DFT results

At the r2SCANh level, gallium monosulfide (GaS) (R-3m) shows a calculated VBM–CBM gap of 2.78 eV. When GaS (3-layer polytype, R-3m) is measured, the band gap is 2.55 eV (film, room-temperature photoluminescence).
According to r2SCAN+rVV10 with the gap of HSE06, with independent particles, Bi5Pd2Ge3Sb5O30 (C2) has an optical constant k of the film at 193 nm of 1.16 and a film refractive index at 193 nm of 2.20.